We ran PET-OMAD-S (machine-learned potential) on PdPtSi [No. 129] (remark: without LO-TO splitting) and found that its top zone-centre optical mode is 451 1/cm.
We ran HISS on PbY2C [No. 194] and found that its volume per atom is 23 Å3/atom.
When InLuCl6 [No. 12] is calculated with r²SCAN+D3(BJ), the formation energy from the elements is -2.0 eV/atom.
We ran HSE06+BSE on MgBaO2 [No. 129] and found that its refractive index at λ = 589 nm from the Bethe–Salpeter equation is 2.021.
We ran PET-OMAD-S (machine-learned potential) on Ga5Al3Ca2 [No. 38] and found that its volume per atom is 20 Å3/atom.
We ran r2SCAN meta-GGA on La2Bi [I4/mmm] (on the lattice of La2Sb) and found that its DOS within ~0.2 eV of E_F is 1.230 states/eV per atom.
When YSe2 [No. 71] is calculated with r2SCAN meta-GGA, the theoretical energy band gap is 0.5 eV.
In experiments on InP (F-43m), the volume is 25.03 Å³/atom (diffraction). When WZ InP is calculated with DFT (PBEsol), the volume per atom is 25 Å3/atom.